MnZnTe2 [P-3m1], (10-10) surface, 3.6 Å film by DFT-PBE => computed band gap 0.00 eV [experiment: bulk MnZnTe2 (alloy, F-43m): optical gap = 2.0 eV (UV-vis-NIR absorption edge)]
InGa2PAs2 [Imm2] by WC => computed band gap 0.40 eV
triclinic KHInBP$_{2}$O$_{9}$ [P$\bar{1}$] by LAK => computed band gap 4.85 eV
NbMoSe$_{4}$, freestanding sheet by DFT-PBEsol (remark: doubtful: a reported test of magnetic order or of stability may not show what is said of it) => computed band gap 0.00 eV
monoclinic titanium tetrabromide (TiBr$_{4}$) [C2/c] by DFT-HSE06 => computed band gap 2.75 eV
orthorhombic Nb$_{2}$P$_{2}$SeS [Imm2] by RPBE => computed band gap 0.00 eV
(001)-oriented orthorhombic LaNiSi$_{2}$ surface [Cmcm], film thickness 6.1 Å by DFT-r2SCAN => computed band gap 0.00 eV
tetragonal Nb$_{4}$N$_{5}$ [I4/m] by RPBE => computed band gap 0.00 eV